DFT results

Compound & Symmetry & System & expt. & Functional & Remark & Result \\
\hline
MoS3 (molybdenum trisulfide) & Pnma & (001) biaxial strain, ε_∥ = +2.4%, ε_⊥ = 0 & - & r2SCAN+rVV10 & - & m_e* 1.34 m0 \\
Ga2Al4As5P & P3m1 & - & - & DFT-r2SCAN & - & incompressibility 77 GPa \\
CrFeIr2 intermetallic & Pmmm & under biaxial strain of +1% in the (001) plane & - & MACE-MPA-0 (machine-learned potential) & - & strain energy E_s 4.724 meV per atom; average in-plane normal stress (+ tensile, − compressive) 5.525 GPa \\
Ta3Zr2Fe2 intermetallic & C2/m & under biaxial strain of +2.4% in the (001) plane & - & DFT-PBEsol & - & volume 17 Å^3/atom \\
PbSi7C2 & Cm & - & - & DFT-r2SCAN & - & density of states N(E) averaged over approximately E_F ± 0.2 eV 0.044 states/eV per atom \\
Sn4SSe6Te & P3m1 & uniaxial strain ∥ [11-20]: +1.5% & - & r2SCAN+D3(BJ) & - & density of states N(E) averaged over approximately E_F ± 0.4 eV 0.130 states/eV per atom; strain energy E_s 1.438 meV per atom; σ_uniaxial (tensile > 0) 1.156 GPa \\
SrMg2Sb2O8 & R-3 & - & - & DFT-HSE06 & - & crystallographic density D_x 4.760 g cm⁻³; average distance from each atom to its closest neighbor 1.989 Å; lattice parameter a 5.176 Å; c 22.90 Å; mean bond length between the Sb site and its 4 nearest neighbours 1.879 Å \\
C3H5AuFAs & P21/m & - & - & r2SCAN+D3(BJ) & doubtful & minimum optical phonon frequency ω_min at the Γ point (imaginary modes negative) -207.3 cm⁻¹ \\
In5Ga2P6As & R3m & - & - & AM05 & - & theoretical band-gap energy 0.3 eV \\
cubic Laves phase YCo2 & Fd-3m & - & volume 15.65 Å³/atom (diffraction) & DFT-PBEsol & - & volume 15 Å^3/atom \\
Hg3Zn3S4Se2 & P3m1 & uniaxial strain ∥ [11-20]: +0.75% & - & DFT-HSE06 & - & theoretical band-gap energy 0.7 eV \\
Cd3SeTe2 & Immm & - & - & AM05 & - & enthalpy of formation -0.3 eV/atom \\
Fr3HF2 & P-3m1 & - & - & HSEsol & - & theoretical lowest direct bandgap 3.913 eV; shear modulus (VRH average) 9.33 GPa; Hill-averaged Young's modulus 24.02 GPa; C11 30.30 GPa; C12 11.59 GPa; C13 14.20 GPa \\
scandium gold telluride ScAuTe2 & R-3m & lattice parameters set to ScInTe2 values & - & MACE-MPA-0 (machine-learned potential) & - & C11 31.15 GPa; C12 30.06 GPa; C13 12.06 GPa; C33 52.25 GPa; C44 -155.5 GPa \\
H-type lanthanum disilicate & P-1 & uniaxial strain ∥ [010]: -1.5% & unstrained La2Si2O7 (P-1): volume 13.17 Å³/atom (diffraction) & DFT-PBEsol & - & volume 13 Å^3/atom \\
Ti3Ni4 intermetallic & R-3 & under 9 GPa pressure & Ti3Ni4 (R-3) at ambient pressure: volume 13.03 Å³/atom (293 K, diffraction) & MEAM (force field) & - & volume 12 Å^3/atom \\
A15 niobium-tin & - & - & volume 18.42 Å³/atom (diffraction) & DFT-HSE06 & - & volume 18 Å^3/atom \\
Mg4Zn3O7 & R-3m & -2% biaxial strain in the (0001) plane & - & DFT-r2SCAN & - & volume 9 Å^3/atom \\
potassium magnesium cobalt hydride K2MgCoH6 & P-3m1 & - & - & DFT-r2SCAN & - & volume 14 Å^3/atom \\
AgF2H & R-3m & -1% biaxial strain in the (0001) plane & - & DFT (LDA) & doubtful & hole effective mass m_h* harmonically averaged over directions 5.341 m0 \\
IrPtCuAl3 intermetallic & Pmm2 & - & - & DFT-PBEsol & - & enthalpy of formation -0.2 eV/atom \\
α-bismuth & - & shear strain of +0.75% between the [1-100] and [11-20] directions & unstrained Bi (R-3m): smallest direct gap 0.01 eV (semimetal, gap at L point, approximate) & DFT-PBEsol & - & theoretical band-gap energy 0.0 eV \\
BaVO2H & P4/mmm & - & - & N12 & - & density of states N(E) averaged over approximately E_F ± 0.4 eV 0.476 states/eV per atom; highest spin magnetic moment among all atomic sites 1.421 μB \\
GaS (gallium(II) sulfide) & R-3m & uniaxial strain ∥ [11-20]: +1.2% & - & r2SCAN+D3(BJ) & - & hole effective mass m_h* harmonically averaged over directions 0.455 m0; strain energy E_s 0.960 meV per atom; σ_uniaxial (tensile > 0) 1.271 GPa \\
RuO2 (ruthenium dioxide) & P42/mnm & shear strain of +4.5% between the [110] and [001] directions & - & DFT (LDA) & - & density of states N(E) averaged over approximately E_F ± 0.2 eV 0.611 states/eV per atom; strain energy E_s 7.500 meV per atom; shear stress component 5.301 GPa \\
Zr2Ti2Zn intermetallic & Cmmm & lattice parameters set to Zr2Ti2Ag values & - & DFT-PBEsol & - & incompressibility 96 GPa \\
tungsten hafnium tantalum carbide W3Hf2Ta3C8 & P2/m & - & - & DFT-r2SCAN & - & enthalpy of formation -0.5 eV/atom \\
MnFe3Co3Pt & P4mm & - & - & DFT-r2SCAN & not the ground state & theoretical band-gap energy 0.0 eV \\
SnTe2 (tin ditelluride) & P63mc & - & - & rev-vdW-DF2 & - & density of states N(E) averaged over approximately E_F ± 0.2 eV 0.534 states/eV per atom \\
La6Bi3PS2 & C2/m & - & - & HSE12 & - & volume 31 Å^3/atom \\
lead cadmium telluride Pb4CdTe5 & I4/mmm & - & - & mTASK & - & theoretical band-gap energy 0.9 eV \\
Co2Al3Ni3 & Pm & - & - & r2SCAN+rVV10 & doubtful: it includes the strain energy of another functional's geometry & enthalpy of formation -0.3 eV/atom \\